DFT results

Within GGA-PBEsol, tin germanide (SnGe) (R3m) is found to have an electronic DOS in a window of about ±0.2 eV centered on the Fermi energy of 0.121 states/eV per atom.

Hf2WMoN4 (C2/m) (+2.4% uniaxial strain along [010]) was studied in r²SCAN, where its cell volume per atom equals 11.0 Å3/atom.

Within SevenNet-l3i5 (machine-learned potential), ZrSi7C8 (R3m) is found to have a cell volume per atom of 11.2 Å3/atom.

Within rev-vdW-DF2, lithium tantalum oxide (Li7TaO6) (R3) is found to have a hole effective mass (harmonic mean over directions) of 1.182 m₀.

Within GGA-PBEsol, RhNiAl2 intermetallic (P4/mmm) is found to have an electronic DOS in a window of about ±0.2 eV centered on the Fermi energy of 0.424 states/eV per atom and a mean Fermi velocity ⟨vF⟩ of 4.572 10⁵ m/s.

Within GGA-PBE, magnesium chromium oxide (MgCr2O4) (Fd-3m) (at 5 gigapascals) is found to have a bulk modulus B of 195 GPa. In experiments on MgCr2O4 (spinel, Fd-3m) at ambient pressure, the bulk modulus is 189 GPa.

Within LDA, 8H-ZnS ((0001) biaxial strain, ε = +2%) is found to have a hole effective mass (harmonic mean over directions) of 0.353 m₀. Experiment gives unstrained ZnS (phase not stated) a hole mass of 0.58 m_e.

Within WC, zirconium tantalum carbide (ZrTa5C6) (P2/m) (ε_biax = -3% in the (001) plane, all other strains zero) is found to have an electronic DOS in a window of about ±0.4 eV centered on the Fermi energy of 0.298 states/eV per atom.

rubidium silver sulfide (RbAgS) (P4/nmm) was studied in PBEsol+D3(BJ), where its cell volume per atom equals 22.9 Å3/atom.

Hg2Ca2CTe (P-6) (lattice fixed to that of Ca2Hg2CSe) was studied in GGA-PBE, where its electronic DOS in a window of about ±0.4 eV centered on the Fermi energy equals 0.349 states/eV per atom.

Within LDA, a sheet of NbNI is found to have a workfunction of 3.92 eV.

lithium niobium fluoride (LiNbF3) (R-3) was studied in GGA-PBE, where its cell volume per atom equals 11.1 Å3/atom.

Within r²SCAN, indium aluminum oxide (In3AlO6) (R3) is found to have a computed band gap Eg of 2.16 eV.

Within LDA, MoWSeTe3 (P3m1) (remark: doubtful) is found to have an electron effective mass of 0.85 m₀.

2H-SiC (P63mc) (-1.5% uniaxial strain along [0001]) was studied in PET-OMAD-S (machine-learned potential), where its strain energy per atom equals 4.086 meV atom⁻¹ and its applied uniaxial stress (σ > 0 for tension) equals -8.533 GPa.

copper selenide (CuSe) (Fm-3m) was studied in vdW-DF-cx, where its cell volume per atom equals 17.1 Å3/atom. In experiments on CuSe (P63/mmc), the volume is 19.31 Å³/atom (diffraction).

BiTaO4 (Cmmm) was studied in HSE06@PBE, where its computed minimum direct energy gap equals 3.067 eV. In the lab, BiTaO4 (P-1) shows a band gap of 3.06 eV (powder, UV-vis diffuse reflectance).

Within GGA-PBEsol, an ultrathin sheet of gallium sulfide (GaS) is found to have a valence band maximum below the vacuum level of 6.28 eV.

indium gallium aluminum sulfide (In2GaAlS6) (Cm) was studied in PBE0@PBE, where its computed band gap Eg equals 2.60 eV.

Ca2PBr (P-6m2) was studied in r²SCAN, where its hole effective mass (harmonic mean over directions) equals 0.974 m₀.

SnSi3C4 (P-43m) (ε_[111] = +0.5%, uniaxial) was studied in GGA-PBE, where its cell volume per atom equals 11.9 Å3/atom.

GeTiO3 (I4/m) (at 0.5 gigapascals) was studied in GGA-PBEsol, where its computed minimum direct energy gap equals 1.692 eV.

Al2Cr2MoNbC2 (P3m1) was studied in LDA, where its cell volume per atom equals 12.1 Å3/atom.

titanium molybdenum silicide (Ti3MoSi4) (Pmmm) ((010) biaxial strain, ε = -0.75%) was studied in vdW-DF-cx, where its electronic DOS in a window of about ±0.2 eV centered on the Fermi energy equals 0.606 states/eV per atom.

Within GGA-PBEsol, rubidium niobium sulfide (RbNbS3) (Amm2) (remark: without LO-TO splitting) is found to have a top zone-centre optical mode of 409 cm^-1.

Zr3Si3N8 (Imm2) was studied in r²SCAN, where its orientationally averaged electronic relative permittivity εr,∞ equals 7.088.

Within GGA-PBE, Mn2Fe2PdNi3 intermetallic (Pmmm) (ε_[010] = +1.5%, uniaxial) is found to have a net magnetization of 1.86 μB/atom.

TaSbS5 (I4mm) was studied in GGA-PBEsol, where its formation energy per atom equals -0.15 eV atom⁻¹.

Within LDA, Fe2PtNi intermetallic (Pmm2) ((010) biaxial strain, ε = -0.5%) is found to have an electronic DOS in a window of about ±0.2 eV centered on the Fermi energy of 0.900 states/eV per atom, a mean Fermi velocity ⟨vF⟩ of 2.890 10⁵ m/s, a spin polarization near the Fermi level of -29.23 %, a maximum spin magnetic moment on a single atom of 2.579 μB, a strain energy per atom of 0.890 meV atom⁻¹ and a mean biaxial stress (tension positive) of -2.430 GPa.

tantalum tungsten nitride (TaWN2) (P3m1) ((0001) biaxial strain, ε = +3%) was studied in LDA, where its electronic DOS in a window of about ±0.2 eV centered on the Fermi energy equals 0.649 states/eV per atom and its mean Fermi velocity ⟨vF⟩ equals 3.163 10⁵ m/s.

Within PBE+D3(BJ), hafnium molybdenum sulfide (HfMoS4) (P-6m2) is found to have a formation energy per atom of -1.17 eV atom⁻¹.

Within PBE+U, EuMnGaAl2 intermetallic (Pnma) is found to have a formation energy per atom of -0.22 eV atom⁻¹.